Calculations on GeSiCSn (Pmn2₁) (under uniaxial strain of -2% in the [001] direction) with PBEsol+D3(BJ) yield a volume of 17.7 Å³ per atom.
With DFT (LDA), we obtain for MgCdZn2O4 (Pm) a hole mass (harmonic mean over directions) of 0.419 m_e.
With DFT-r2SCAN, we obtain for β-Cu2HgI4 (I-42m) a volume of 33.4 Å³ per atom. Experiment gives it a volume of 32.45 Å³/atom (diffraction).
Calculations on double perovskite LiSr2ReO6 (Fm-3m) with DFT-PBEsol yield a density of 6.496 g/cm³, a mean distance to the nearest neighbour of 2.063 Å, a lattice constant a of 7.802 Å and a mean distance from the Sr site to its 12 nearest neighbours of 2.759 Å.
Calculations on MgCaSeTe (R3m) with DFT-PBE yield a density of 4.237 g/cm³, a mean distance to the nearest neighbour of 2.914 Å, a lattice constant a of 4.215 Å, a lattice constant c of 20.70 Å and a mean distance from the Ca site to its 6 nearest neighbours of 3.067 Å.
With DFT-HSE06, we obtain for SiGe₇ (P-43m) a calculated smallest direct gap of 0.962 eV.
With WC, we obtain for manganese telluride (MnTe) (P6₃/mmc) (+3% biaxial strain parallel to (11-20)) (remark: doubtful) a density of states within about 0.2 eV of the Fermi level of 0.273 states/eV per atom.
Calculations on tin germanide (SnGe) (F-43m) with GFN1-xTB (tight binding) yield a bulk modulus of 65 GPa.